First-principles data

RuIrSi4 [P4/mmm], ε_biax = -1% in the (110) plane | PBE | lattice constant a: 3.916 Å | lattice constant c: 6.024 Å | density: 7.293 g/cm³ | mean distance to the nearest neighbour: 2.464 Å | shortest distance from Ru to its first shell of neighbours: 2.460 Å | longest distance from Ru to its first shell of neighbours: 2.460 Å
Mg2Pb3S4Se [Imm2], +1.5% shear strain between [001] and [100] | PBEsol | energy relative to the unstrained cell: 0.667 meV/atom | shear stress: 0.596 GPa
CdHgSSe [P3m1], -0.75% uniaxial strain along [11-20] | PET-OMat-S (machine-learned potential) | volume: 28 Å³ per atom
Ga2AlP2As [P3m1], external pressure of 6 GPa | GFN1-xTB (tight binding) | volume: 21 Å³ per atom
Mo3ReS5Se3 [P3m1] | LDA | calculated band gap: 0.0 eV
α-Mg3Bi2 [P-3m1] | PET-OMat-S+D3(BJ) (machine-learned potential) | elastic constant C44: 17.64 GPa | Poisson's ratio (Hill average): 0.351 | longitudinal speed of sound in a polycrystal: 3.290 km/s | transverse speed of sound in a polycrystal: 1.577 km/s | elastic Debye temperature: 175.4 K [experiment: longitudinal speed of sound 3.12 km/s (polycrystal, resonant ultrasound spectroscopy), transverse speed of sound 1.52 km/s, Debye temperature 175 K (single crystal, calorimetric, T^3 term of low-temperature heat capacity)]
InGa6P2Sb5 [R3m] | PBEsol | energy of formation: -0.1 eV per atom
rock-salt LiCl [Fm-3m], +0.8% uniaxial deformation along [001] | PBEsol | volume: 16 Å³ per atom [experiment: unstrained LiCl (Fm-3m): volume 17.00 Å³/atom (diffraction)]
Sn2GeSi5 [Cm] | PBEsol | volume: 24 Å³ per atom
HgMg3S2Se2 [Pmm2] | r2SCAN (remark: doubtful) | hole mass (harmonic mean over directions): 0.606 m_e
NbWS2Se2 [Cm] | rev-vdW-DF2 | volume: 20 Å³ per atom
Al4GaN5 [R-3m] | PET-MAD-S 1.6 (machine-learned potential) | bulk modulus: 242 GPa